DFT results

Q: What does DFT-PBEsol give for KInSe2 [P-4m2] (remark: doubtful)?
A: The mean electronic relative permittivity is 5.110 and the long-wavelength refractive index (mean over directions) is 2.260.

Experimentally, BrCs (Pm-3m) at ambient pressure has an electronic permittivity of 2.78 (square of refractive index).
Task: estimate the DFT-PBE result for NaCl-type BrCs (under 1 GPa pressure).
Answer: mean electronic relative permittivity 2.615

Q: What does DFT-PBEsol give for As4Ga3In [P-4m2] (constrained to the InGa3P4 lattice) (remark: doubtful)?
A: The mean electronic relative permittivity is 13.13 and the long-wavelength refractive index (mean over directions) is 3.624.

In the lab, unstrained LiOH (P4/nmm) shows a refractive index of 1.464 (at 589 nm).
Task: estimate the PBE+D3(BJ) result for LiOH [P4/nmm] (-2.4% uniaxial strain along [110], other dimensions held).
Answer: mean electronic relative permittivity 2.391 and long-wavelength refractive index (mean over directions) 1.546

Task: estimate the DFT-PBEsol result for BInN2 [P3m1] (remark: doubtful).
Answer: mean electronic relative permittivity 8.312

Q: What does DFT-PBEsol give for tetragonal LiO2Y?
A: The mean electronic relative permittivity is 3.843, the long-wavelength refractive index (mean over directions) is 1.960 and the birefringence (extraordinary less ordinary index) is 0.015.

Experimentally, unstrained GaInO4Zn (phase not stated) has an electronic permittivity of 3.6.
Q: What does DFT-PBEsol give for GaInO4Zn [R3m] ((0001)-plane biaxial strain: +1.2%) (remark: doubtful)?
A: The mean electronic relative permittivity is 4.637 and the long-wavelength refractive index (mean over directions) is 2.154.

Task: estimate the DFT-PBE result for BeCd2S2Se [P3m1] (remark: doubtful).
Answer: mean electronic relative permittivity 6.412

In experiments on unstrained SeZn (cubic, F-43m), the refractive index is 2.6 (single crystal, at 633 nm). In experiments on unstrained SeZn (zincblende, F-43m), the electronic permittivity is 6.2 (300 K).
Q: What does DFT-PBEsol give for SeZn [F-43m] (constrained to the ZnS lattice)?
A: The mean electronic relative permittivity is 7.172, the long-wavelength refractive index (mean over directions) is 2.678 and the birefringence (extraordinary less ordinary index) is 0.000.

Q: What does DFT-PBEsol give for Al4As3P [Pmm2] ((001)-plane biaxial strain: +2%) (remark: doubtful)?
A: The mean electronic relative permittivity is 9.396 and the long-wavelength refractive index (mean over directions) is 3.065.

Experimentally, unstrained ZnTe (cubic, F-43m) has a refractive index of 2.684 (at 10000 nm). Experimentally, unstrained ZnTe (sphalerite, F-43m) has an electronic permittivity of 7.28.
Task: estimate the DFT-PBEsol result for ZnTe [F-43m] (+0.8% biaxial strain in the (001) plane) (remark: doubtful).
Answer: mean electronic relative permittivity 9.149 and long-wavelength refractive index (mean over directions) 3.025

Q: What does AM05 give for Al3As2Sb [I-4m2] (remark: doubtful)?
A: The mean electronic relative permittivity is 10.55 and the long-wavelength refractive index (mean over directions) is 3.248.

Task: estimate the DFT-PBEsol result for C6HfSi5 [P3m1] (remark: doubtful).
Answer: mean electronic relative permittivity 9.513 and long-wavelength refractive index (mean over directions) 3.084

Task: estimate the DFT-PBEsol result for Cs2HfI6 [Fm-3m] ((110)-plane biaxial strain: +3%).
Answer: mean electronic relative permittivity 4.232 and long-wavelength refractive index (mean over directions) 2.057

Q: What does DFT-PBE give for α-HNaO?
A: The mean electronic relative permittivity is 2.337.

Q: What does DFT (LDA) give for MgO2Zn [R-3m] (uniaxial strain ε = +1% along [0001])?
A: The mean electronic relative permittivity is 4.176, the long-wavelength refractive index (mean over directions) is 2.044 and the birefringence (extraordinary less ordinary index) is -0.030.

Experimentally, unstrained BrRb (phase not stated) has an electronic permittivity of 2.34 (4 K). Experimentally, unstrained BrRb (rock-salt, Fm-3m) has a refractive index of 1.5483 (at 656 nm).
Q: What does RPBE give for BrRb [Fm-3m] (constrained to the RbI lattice)?
A: The mean electronic relative permittivity is 2.108, the long-wavelength refractive index (mean over directions) is 1.452 and the birefringence (extraordinary less ordinary index) is 0.000.

Q: What does DFT-PBE give for Cd2S3Zn [Imm2] (remark: doubtful)?
A: The mean electronic relative permittivity is 6.162 and the long-wavelength refractive index (mean over directions) is 2.482.

When GaN (F-43m) is measured, the electronic permittivity is 5.35 (zinc blende, single crystal, 300 K) and the refractive index is 2.3 (zincblende, at 1550 nm).
Task: estimate the DFT-PBEsol result for zinc-blende GaN [F-43m].
Answer: mean electronic relative permittivity 5.795, long-wavelength refractive index (mean over directions) 2.407 and birefringence (extraordinary less ordinary index) 0.000

Task: estimate the DFT-PBEsol result for Ga2InN4Sc [P3m1] (uniaxial strain ε = +1% along [0001]) (remark: doubtful).
Answer: mean electronic relative permittivity 6.811

Task: estimate the PBE+D3(BJ) result for GaInS2 [P-3m1] ((0001)-plane biaxial strain: +1.5%) (remark: doubtful).
Answer: mean electronic relative permittivity 6.956 and long-wavelength refractive index (mean over directions) 2.637

Task: estimate the DFT-PBE result for BeHgS4Zn2 [P3m1] (remark: doubtful).
Answer: mean electronic relative permittivity 6.555 and long-wavelength refractive index (mean over directions) 2.560

Task: estimate the DFT-PBE result for zinc-blende GeSi (remark: doubtful).
Answer: mean electronic relative permittivity 15.73

Q: What does DFT-PBEsol give for InKTe2 [I4/mcm] (constrained to the TlInTe2 lattice) (remark: doubtful)?
A: The mean electronic relative permittivity is 8.852 and the long-wavelength refractive index (mean over directions) is 2.975.

Q: What does DFT-PBEsol give for Ca2H3NO6 [P-62m]?
A: The mean electronic relative permittivity is 3.075, the long-wavelength refractive index (mean over directions) is 1.754 and the birefringence (extraordinary less ordinary index) is -0.117.

Task: estimate the DFT-PBEsol result for Zn4Te3Se [P-43m] (remark: doubtful).
Answer: mean electronic relative permittivity 8.930 and long-wavelength refractive index (mean over directions) 2.988

Q: What does DFT (r2SCAN) give for C5Si3Ti2 [P3m1] (under 20 GPa pressure)?
A: The mean electronic relative permittivity is 10.34 and the long-wavelength refractive index (mean over directions) is 3.216.

Task: estimate the DFT-PBEsol result for O4SiTi [Cmmm] ((001)-plane biaxial strain: -1.5%) (remark: doubtful).
Answer: mean electronic relative permittivity 5.682

When unstrained AlLiO2 (phase not stated) is measured, the refractive index is 1.606 (at 589 nm, along c).
Task: estimate the DFT (LDA) result for α-AlLiO2 [R-3m] ((0001)-plane biaxial strain: +2.4%).
Answer: mean electronic relative permittivity 3.158, long-wavelength refractive index (mean over directions) 1.777 and birefringence (extraordinary less ordinary index) -0.074

Q: What does DFT-PBEsol give for Be3Na2S4 [P-6m2] ((0001)-plane biaxial strain: -1.2%)?
A: The mean electronic relative permittivity is 3.867, the long-wavelength refractive index (mean over directions) is 1.966 and the birefringence (extraordinary less ordinary index) is -0.342.

When LiNO3 (R-3c) is measured, the refractive index is 1.735 (at 589 nm, in the basal plane).
Task: estimate the PBE+D3(BJ) result for LiNO3 [R3m].
Answer: mean electronic relative permittivity 2.267, long-wavelength refractive index (mean over directions) 1.506 and birefringence (extraordinary less ordinary index) -0.248

Q: What does DFT-PBE give for AgTaO3 [R-3c]?
A: The mean electronic relative permittivity is 6.653 and the long-wavelength refractive index (mean over directions) is 2.579.